DFT results

PET-MAD-S 1.6 (machine-learned potential) predicts that TiHfCN (P4/mmm) (-1% biaxial strain in the (001) plane) (remark: without LO-TO splitting) has a highest optical phonon frequency at Γ of 625 cm^-1.
TPSS gives NbNi4Li3O8 (#12) (moments aligned ferromagnetically) (remark: doubtful: it includes the strain energy of another functional's geometry) a formation energy from the elements of -1.50 eV per atom.
AM05 predicts that NiAs-type scandium monotelluride ((0001)-plane biaxial strain: +2%) (remark: doubtful) has a mean carrier speed at the Fermi energy of 3.449 10⁵ m/s.
DFT (r2SCAN) predicts that zinc tetraphosphide (ZnP4) (#92) has a lattice parameter a of 5.013 Å, a lattice constant c of 14.51 Å, a crystallographic density Dx of 3.447 g cm⁻³ and an avg. NN distance rNN of 2.244 Å. As measured, ZnP4 (P41212) has a = 5.015, c = 14.54 Å.
DFT (LDA) gives Ge2In2O5 (P-3m1) a formation energy from the elements of -1.24 eV per atom.
SCAN gives W3Ni (Pm-3m) a DOS within ~0.2 eV of EF of 0.716 states/eV per atom and a mean carrier speed at the Fermi energy of 5.521 10⁵ m/s.
DFT-PBE predicts that Al3CuPtIr (#99) has a formation energy from the elements of -0.69 eV per atom.
PBE+D3(BJ) gives Na4SrTe2F2 (P4/mmm) a volume per atom of 29.7 A^3/atom.
PET-OMat-S (machine-learned potential) gives Ge4Si (#74) ((001)-plane biaxial strain: -1.5%) a volume per atom of 22.7 A^3/atom.
DFT-PBEsol predicts that MgCaGe (#216) has a VRH shear modulus G of 30.91 GPa, a Hill-averaged Young's modulus of 75.31 GPa, an elastic stiffness constant C11 of 98.71 GPa, an elastic stiffness constant C12 of 17.45 GPa and an elastic stiffness constant C44 of 25.72 GPa.
PET-OMAD-S (machine-learned potential) predicts that wurtzite gallium arsenide ((0001)-plane biaxial strain: +1.5%) has a lowest Γ-point phonon frequency excluding acoustic modes (imaginary reported as negative) of 53.33 cm^-1.
DFT-PBE predicts that Cr3P (I-42m) (-3% biaxial strain in the (110) plane) has a lattice parameter a of 9.021 Å, a lattice constant c of 4.350 Å, a crystallographic density Dx of 7.026 g cm⁻³, an avg. NN distance rNN of 2.263 Å, a smallest first-neighbour distance of chromium of 2.217 Å and a longest Cr–neighbour distance in the first coordination sphere of 2.961 Å. Experiment gives unstrained Cr3P (tetragonal, I-4) a density of 6.1 g/cm³.
MACE-MPA-0 (machine-learned potential) gives Sn5PbBa4O15 (#123) a lowest Γ-point phonon frequency excluding acoustic modes (imaginary reported as negative) of -94.38 cm^-1.
DFT (LDA) predicts that yttrium monochloride (YCl) (#166) (remark: doubtful: the average over energy may be far from the value at the Fermi level itself, and can even change the other way) has a DOS within ~0.2 eV of EF of 1.489 states/eV per atom.
optB88-vdW predicts that PdSe2 (Pa-3) has a DOS within ~0.4 eV of EF of 0.582 states/eV per atom.
DFT (LDA) gives cubic antiperovskite Na3OCl a volume per atom of 16.9 A^3/atom. In the lab, it shows a volume of 18.18 Å³/atom (diffraction).
EAM (force field) predicts that TaTi (#65) (ε_[100] = -0.8%, uniaxial) has a volume per atom of 17.8 A^3/atom.
MACE-MPA-0 (machine-learned potential) predicts that alpha-tin has a K0 of 36 GPa. Measurements on it find a bulk modulus of 42.5 GPa (semiconducting form).
PET-OMat-S (machine-learned potential) predicts that MoW2Si6 (#21) ((010)-plane biaxial strain: -1.2%) (remark: without LO-TO splitting) has a highest optical phonon frequency at Γ of 433 cm^-1.
DFT-PBE predicts that Co2MnY3 (#141) has a formation energy from the elements of -0.05 eV per atom.
DFT-PBE gives bismuth oxyselenide (Bi2O2Se) (#139) a lattice parameter a of 3.927 Å, a lattice constant c of 12.41 Å, a crystallographic density Dx of 9.182 g cm⁻³ and an avg. NN distance rNN of 2.538 Å. Experimentally, it has a = 3.88, c = 12.16 Å (tetragonal layered).
PBE+D3(BJ) predicts that Sn2S3Se (#26) (ε_[010] = -1%, uniaxial) has a volume per atom of 23.3 A^3/atom.
DFT-PBEsol gives alpha-calcium fluoride a volume per atom of 13.3 A^3/atom. In experiments on it, the volume is 13.59 Å³/atom (diffraction).
vdW-DF-cx predicts that ZnGeN2 (R3m) (remark: without LO-TO splitting) has a highest optical phonon frequency at Γ of 753 cm^-1. In the lab, ZnGeN2 (Pna21) shows a highest zone-centre phonon of 785.9 cm⁻¹ (single crystal, polarized micro-Raman).